{"compound": "rhombohedral MgZnSe2 (magnesium zinc selenide)", "space_group": "#160", "method": "GGA-PBEsol", "remark": "without LO-TO splitting", "maximum zone-center phonon frequency (no LO-TO splitting) [cm⁻¹]": 294}
{"compound": "hexagonal Gd2O3", "space_group": "#164", "system": "+1.12% [1-100]/[0001] shear strain", "experiment": "unstrained Gd2O3 (Ia-3): highest zone-centre phonon 569 cm⁻¹ (powder, Raman)", "method": "r²SCAN", "remark": "without LO-TO splitting", "maximum zone-center phonon frequency (no LO-TO splitting) [cm⁻¹]": 476}
{"compound": "monoclinic SrCa5P3At3", "space_group": "#8", "system": "pressurized to 6 GPa", "method": "GGA-PBEsol", "remark": "without LO-TO splitting", "maximum zone-center phonon frequency (no LO-TO splitting) [cm⁻¹]": 308}
{"compound": "trigonal Zn2Cd4SeTe5", "space_group": "#156", "system": "(0001) in-plane biaxial strain of +3%, no out-of-plane cell relaxation", "method": "GGA-PBEsol", "remark": "without LO-TO splitting", "maximum zone-center phonon frequency (no LO-TO splitting) [cm⁻¹]": 205}